Computed values

crystal	symmetry	functional	average volume per atom [A^3/atom]	expt.
Fe2Ni2Ir	P63/mmc	r²SCAN	12.2	-
Al2 La1 Nd1 O6	P4/nbm, tetragonal	r²SCAN	10.8	-
Cd1 Li5 Mn4 Rb5 Se10	Cm, monoclinic	r²SCAN+rVV10	25.1	-
B8 Bi2 N8 Pd1	R$\bar{3}$m, rhombohedral	vdW-DF3-opt2	13.2	-
W2MoO7	P1	r²SCAN+U+rVV10	11.7	-
C3 Ir1 Zn4	P1, triclinic	r²SCAN	12.7	-
InGe3N5	P21	r²SCAN	12.9	-
Ba2 Fe2 Mn1 O11 Sc1 Sm2	P2$_{1}$, monoclinic	r²SCAN	13.0	-
As1 Co1 F1 Mn1	P4/nmm, tetragonal	r²SCAN+rVV10	13.6	-
zinc-blende GaAs	F-43m	r²SCAN	22.7	volume 22.59 Å³/atom (diffraction)
Be2CON2	Fmm2	r²SCAN+rVV10	8.3	-
Cd1 Ge1 Li2	F$\bar{4}$3m, cubic	r²SCAN+D4	16.5	-